First-principles data

compound	space group	case	method	remark	result	measured
BiSbTe3	-	sheet, two layers, turned 180°, Te over Sb	PBEsol+D3(BJ)	-	computed band gap 0.47 eV	-
HfSe₂	-	sheet	LDA	-	electron affinity 5.24 eV	-
TaTiNb₂Re₄	P2₁/m, No. 11	superlattice with 2/2 periodicity	LDA	-	computed band gap 0.00 eV	-
3C-Ag	-	-	PET-OMAD-S (machine-learned potential)	-	volume 16.6 Å³ per atom	volume = 16.87 Å³/atom (diffraction)
MoS₂	-	sheet, two monolayers stacked with a 180° twist, sulfur over hollow sites	LDA	-	binding energy of the two layers 0.332 J/m²	-
CoO₂	-	sheet, double layer, interlayer rotation 180°, O–O eclipsed across the interface	r2SCAN+D3(BJ)	-	work function 8.10 eV	-
Cd2MgZnS2Se2	P3m1	3 + 3 superlattice	PBE0@PBE	-	computed band gap 3.04 eV	-
ordered Hg₀.₅Zn₀.₅Te₀.₅Se₀.₅	R3m, No. 160	-	Stillinger-Weber (force field)	-	elastic constant C44 20.04 GPa; highest zone-centre vibration of the computed cell 305.9 cm⁻¹	-
RuPtIr₂Co₂	Pm, No. 6	superlattice with 1/1 periodicity	PBEsol	doubtful: it includes the strain energy of another functional's geometry	formation energy 0.07 eV per atom	-
PtSSe	-	sheet	PBE	-	computed band gap 1.52 eV	-
CoNiTe4	P-3m1	2 + 2 superlattice	AM05	-	computed band gap 0.00 eV	-
ordered GaTe₀.₅Se₀.₅	-	sheet	LDA	doubtful	ionization energy 5.48 eV	-
MoSeTe	-	sheet, bilayer, 0° twist, Te atop Se	HSE06	-	computed band gap 1.23 eV	-
YScAlN3	P2/m	1 + 1 superlattice	PET-OMAD-S (machine-learned potential)	-	volume 11.3 Å³ per atom	-
HfTiBC	Pmc2₁, No. 26	superlattice with 1/1 periodicity	PBEsol	-	volume 10.9 Å³ per atom	-
Bi₂Se₂Te	-	sheet, parallel-stacked bilayer, Se on top of Se	HSE06@PBE	-	computed band gap 1.44 eV	-
Al2AsSb	R3m	-	LDA	-	electron effective mass 0.10 electron masses	-
Li₂AgAuPd₂O₄	Pmm2, No. 25	superlattice with 1/1 periodicity	PBE	-	hole mass (harmonic mean over directions) 0.431 m_e	-
MoTe₂	-	sheet, double layer, interlayer rotation 180°, Te–Te eclipsed across the interface	optB88-vdW	-	ionization energy 5.13 eV	-
SnSTe	-	sheet	r2SCAN+rVV10	-	density of states within about 0.2 eV of the Fermi level 0.295 states/eV per atom	-
HfSeTe	-	sheet, double layer, interlayer rotation 180°, Te–Te eclipsed across the interface	r2SCAN	-	density of states within about 0.2 eV of the Fermi level 0.141 states/eV per atom	-
ordered ZnS₀.₅Te₀.₅	P4̄m2, No. 115	-	PBEsol	-	formation energy -0.55 eV per atom	-
ordered NiSe₀.₅Te₀.₅	P6̄m2, No. 187	-	r2SCAN	doubtful: it includes the strain energy of another functional's geometry	formation energy -0.18 eV per atom	-
ordered MnSb₀.₅As₀.₅	P3̄m1, No. 164	superlattice with 2/2 periodicity	PBEsol	-	magnetic moment 1.29 μB per atom	-
Ga₂NP	Pmn2₁, No. 31	-	optB88-vdW	-	computed band gap 0.00 eV	-
ordered TaWGe₀.₅Si₃.₅	Pm, No. 6	superlattice with 2/2 periodicity	PBEsol	-	density of states within about 0.4 eV of the Fermi level 0.238 states/eV per atom	-
GaSe	-	sheet, two layers, turned 180°, Se over a hollow	LDA	-	ionization energy 5.67 eV	-
Hf2ZrSnH8	R-3m	1 + 1 superlattice	PET-MAD-S 1.6 (machine-learned potential)	-	formation energy -0.25 eV per atom	-
VW	P4/nmm, No. 129	superlattice with 2/2 periodicity	LDA	-	density of states within about 0.4 eV of the Fermi level 0.814 states/eV per atom	-
AlAs	P6₃mc, No. 186	-	r2SCAN	-	computed band gap 0.00 eV	AlAs (cubic, F-43m): band gap = 2.16 eV (indirect)
In4Sb3P	P-43m	-	HSE06	-	computed band gap 0.29 eV	-
Cu₂RhNiAl₄	Pmm2, No. 25	-	WC	-	density of states within about 0.4 eV of the Fermi level 0.316 states/eV per atom	-